Compound  Symmetry  System  Theory  Remark  Result  lab value
Zn2STe  R3m  -1.6% biaxial strain in the (0001) plane  PBE+D3  -  E(ε) − E(0) 4.423 meV/atom; average of the two in-plane principal stresses (tension taken as positive) -1.851 GPa  -
hexagonal Mn2P  No. 189  spins ferromagnetic  r2SCAN  doubtful: the average over energy may be far from the value at the Fermi level itself, and can even change the other way  DOS near E_F (about ±0.2 eV) 0.633 states/eV per atom  -
tetragonal InScN2  No. 123  -  SCAN  -  lowest optical phonon frequency at Γ (imaginary shown as negative) 236.4 cm^-1  -
trigonal Si2GeSn  No. 156  +1.6% uniaxial strain along [11-20], other dimensions held  PBE  -  DOS near E_F (about ±0.2 eV) 0.048 states/eV per atom; E(ε) − E(0) 2.296 meV/atom; uniaxial stress (tension positive) 1.832 GPa  -
tetragonal VTa2MoSi8  No. 123  -  r2SCAN  -  calculated energy gap 0.00 eV  -
monoclinic TiMo2VTe8  No. 6  -3.6% biaxial strain in the (001) plane, other dimensions held  PBE+D3(BJ)  -  DOS near E_F (about ±0.4 eV) 0.480 states/eV per atom; average of the two in-plane principal stresses (tension taken as positive) -6.841 GPa  -
antifluorite Mg2Pb  -  +1% uniaxial strain along [110]  EAM (force field)  -  lowest optical phonon frequency at Γ (imaginary shown as negative) 156.3 cm^-1  -
hexagonal Ca2H3AsO6  No. 189  -  PBEsol  -  V/N 10.7 Å3/atom  -
Ca2TiVO6  P4/mmm  -  PBEsol  doubtful  V/N 11.0 Å3/atom  -
monoclinic ZrTiNb2N4  No. 12  +1% uniaxial strain along [100]  AM05  -  DOS near E_F (about ±0.2 eV) 0.348 states/eV per atom  -
PbNb2O6  R3  -1% biaxial strain in the (0001) plane  HSE06@PBE  -  calculated direct band gap 4.660 eV  -
tetragonal CaPbRu2O6  No. 121  on the lattice of SrPbRu2O6  PBE  -  DOS near E_F (about ±0.2 eV) 0.560 states/eV per atom; spin polarisation in the vicinity of the Fermi level -41.92 %; highest spin magnetic moment among all atomic sites 1.242 μB  -
tetragonal K2SnBrClI4  No. 107  -  PBEsol  -  lowest optical phonon frequency at Γ (imaginary shown as negative) -38.09 cm^-1  -
ScAl3O6  Cm  -  PBEsol  -  density 3.575 g/cc; avg. NN distance r_NN 1.813 Å; lattice constant a 12.16 Å; lattice parameter b 3.022 Å; cell length c 5.757 Å; β (conventional cell) 103.1 °  -
TiPTe3  -  free-standing 2D crystal  r2SCAN  doubtful  electronic DOS g(E_F) 0.200 states/eV per atom; spin polarisation in the vicinity of the Fermi level -9.08 %; highest spin magnetic moment among all atomic sites 0.956 μB  -
hexagonal Nb3ReS8  No. 187  at 1.5 GPa  PBE+D3(BJ)  -  V/N 17.7 Å3/atom  -
rhombohedral HfTi6C7  No. 166  at 12 GPa  PBEsol  -  DOS near E_F (about ±0.4 eV) 0.161 states/eV per atom  -
monoclinic Si8CGe7  No. 5  -0.75% biaxial strain in the (001) plane  GFN1-xTB (tight binding)  doubtful: the gap is so narrow that the bands may be inverted  orientationally averaged effective hole mass (harmonic average) 0.258 m₀  -
tetragonal Ca4NSbBr2  No. 119  -  PBEsol  -  V/N 25.9 Å3/atom  -
alpha-Si3N4  -  +1% biaxial strain in the (11-20) plane, other dimensions held  GFN1-xTB (tight binding)  -  m_e* 0.91 m₀  Si3N4 (amorphous): electron mass 0.5 m_e (film, approximate value)
Co3Ni4Cu  P3m1  -2% biaxial strain in the (10-10) plane  PBEsol  -  V/N 10.3 Å3/atom  -
CoCl2  -  sheet, +2.4% biaxial strain in its plane  HSE06  -  highest spin magnetic moment among all atomic sites 2.690 μB  -
orthorhombic HfSiO4  No. 65  -  PBEsol  -  lattice constant a 6.329 Å; lattice parameter b 6.501 Å; cell length c 2.945 Å; density 7.414 g/cc; avg. NN distance r_NN 1.848 Å  HfSiO4 (hafnon, zircon type, I41/amd): density 7 g/cm³
orthorhombic Sc3CoC4  No. 71  +2% biaxial strain in the (001) plane  PET-MAD-S 1.6 (machine-learned potential)  -  V/N 11.3 Å3/atom  unstrained Sc3CoC4 (Immm): volume 11.11 Å³/atom (293 K, diffraction)
orthorhombic LaAsTe  No. 62  +3.6% biaxial strain in the (001) plane  PET-OMat-S (machine-learned potential)  -  V/N 30.3 Å3/atom  unstrained LaAsTe (Pnma): volume 28.05 Å³/atom (153 K, diffraction)
rhombohedral GaAlO3  No. 160  -  MACE-MPA-0+D3(BJ) (machine-learned potential)  -  enthalpy of formation -2.56 eV/atom  -
tetragonal La2CuIn  No. 123  -  MACE-MPA-0 (machine-learned potential)  -  V/N 27.5 Å3/atom  -
tetragonal Re2HgGa  No. 123  -  PET-OMat-S (machine-learned potential)  -  bulk modulus B_0 42 GPa  -
CuAu-ordered InGaP2  P-4m2  -  PET-OMAD-S+D3(BJ) (machine-learned potential)  -  G_VRH 34.36 GPa; Young's modulus E in the Hill approximation 89.71 GPa; elastic constant C11 130.4 GPa; elastic constant C12 37.18 GPa; elastic constant C13 61.53 GPa; elastic constant C33 110.6 GPa  -
tetragonal SrCaZrTiO6  No. 113  -  MACE-MPA-0 (machine-learned potential)  -  enthalpy of formation -3.31 eV/atom  -
hexagonal Ba4OBr6  No. 186  -2.25% uniaxial strain along [0001]  PET-OMat-S (machine-learned potential)  -  E(ε) − E(0) 1.484 meV/atom; uniaxial stress (tension positive) -0.595 GPa  -
rhombohedral CoAg  No. 166  at 9 GPa  PBE  -  V/N 13.7 Å3/atom  -